Q: What does PET-OMat-S (machine-learned potential) give for Au2 In1 Ni1 Pd1 (P3m1)?
A: The bulk modulus B is 117 GPa.

Task: estimate the DFT (PBEsol) result for Cd1 Cu2 Ge1 S2 Se2 (C2) (remark: doubtful: the gap is so narrow that the bands may be crossed or inverted).
Answer: calculated E$_{gap}$ 0.06 eV

Q: What does HSE06 hybrid DFT give for Cs3 H6 Rh1 (Fm$\bar{3}$m)?
A: The volume is 19.0 Å3/atom.

Q: What does r²SCAN+SOC give for Ag1 In1 Sn1 (C2/m)?
A: The density of states N(E) averaged over approximately E$_{F}$ ± 0.2 eV is 0.438 states/eV per atom.

Task: estimate the HLE16 result for Cl5 Cs2 Tl1 (I4mm) (uniaxial [110] strain of +1.5%, laterally clamped).
Answer: hole effective mass m$_{h}$* harmonically averaged over directions 3.671 m_0

Task: estimate the HSE06 hybrid DFT result for TaAg2Al5 (I4/mmm).
Answer: ΔH$_{f}$ -0.16 eV atom⁻¹

Q: What does r2SCAN meta-GGA give for ordered Be$_{2}$ZnSe$_{2.5}$Te$_{0.5}$ (P3m1) (under biaxial strain of +0.5% in the (0001) plane)?
A: The volume is 20.1 Å3/atom.

Q: What does DFT (PBEsol) give for Al3 Co2 Fe2 Si1 (P4/mmm) (uniaxially strained by -1% along [001])?
A: The volume is 11.1 Å3/atom.

Task: estimate the HSE06 hybrid DFT result for FrCrSe2 (R-3m).
Answer: magnetic moment 0.75 Bohr magnetons per atom

Q: What does MACE-MPA-0 (machine-learned potential) give for Hg1 Nd1 O1 P1 (R$\bar{3}$m)?
A: The bulk modulus B is 79 GPa.

Task: estimate the HSE06 hybrid DFT result for Ag1 In1 S1 Se1 (R3m).
Answer: lattice parameter along the a axis 3.867 Å, lattice parameter c 19.79 Å, volumetric mass density 6.486 g cm⁻³ and average distance from each atom to its closest neighbor 2.725 Å

Task: estimate the rev-vdW-DF2 result for ordered HfSSe$_{0.5}$Te$_{0.5}$ (Cm) (2 GPa).
Answer: density of states N(E) averaged over approximately E$_{F}$ ± 0.2 eV 0.113 states/eV per atom

Task: estimate the HISS result for Co2RuAl4 (R3m).
Answer: calculated E$_{gap}$ 0.00 eV

Q: What does BEEF-vdW give for KNaPuCl6 (Cm) (+3% biaxial strain in the (001) plane)?
A: The maximum local spin moment is 4.329 Bohr magnetons.

Q: What does GFN1-xTB (tight binding) give for SnSi5C6 (R3) (-2% uniaxial strain along [0001])?
A: The volume is 11.4 Å3/atom.

Q: What does r2SCAN meta-GGA give for cubic Laves phase TiCr$_{2}$ (uniaxially strained by -1.2% along [111])?
A: The volume is 13.1 Å3/atom.
Experiment gives unstrained TiCr2 (P63/mmc) a volume of 14.05 Å³/atom (diffraction).

Task: estimate the revTPSS result for Al3 Co3 W2 (P4mm).
Answer: density of states N(E) averaged over approximately E$_{F}$ ± 0.2 eV 0.796 states/eV per atom

Q: What does r2SCAN meta-GGA give for Na1 O2 Tb1 (R$\bar{3}$m)?
A: The magnetic moment is 1.50 Bohr magnetons per atom.

Task: estimate the DFT (PBEsol) result for BeCdGe2P4 (I-4).
Answer: ΔH$_{f}$ -0.16 eV atom⁻¹

Task: estimate the DFT (PBEsol) result for NiAs-type barium oxide (P6$_{3}$/mmc) (under biaxial strain of -2% in the (10$\bar{1}$0) plane).
Answer: calculated E$_{gap}$ 2.29 eV
When unstrained BaO (Fm-3m) is measured, the band gap is 3.9 eV.

Q: What does DFT (PBEsol) give for Al1 O3 Sb1 (Cm)?
A: The photon energy at which the absorption coefficient reaches 10 μm⁻¹ is 3.483 eV, the reflectivity at 589 nm is 18.42 %, the index of refraction at 589 nm is 2.504, the extinction coefficient at 589 nm is 0.000, the index of refraction at 193 nm is 2.139 and the extinction coefficient at 193 nm is 1.668.

Task: estimate the DFT (PBEsol) result for Fe1 Rh2 S4 (P$\bar{1}$).
Answer: density of states N(E) averaged over approximately E$_{F}$ ± 0.4 eV 0.545 states/eV per atom and maximum local spin moment 1.033 Bohr magnetons

Q: What does HISS give for B3 Ga1 P2 Sb2 (Amm2)?
A: The calculated E$_{gap}$ is 0.00 eV.

Task: estimate the vdW-DF3-opt2 result for gray arsenic (R$\bar{3}$m) (uniaxially strained by +1% along [1$\bar{1}$00]).
Answer: elastic strain energy 0.562 meV/atom and stress along the uniaxial loading direction (positive for tension) 0.816 GPa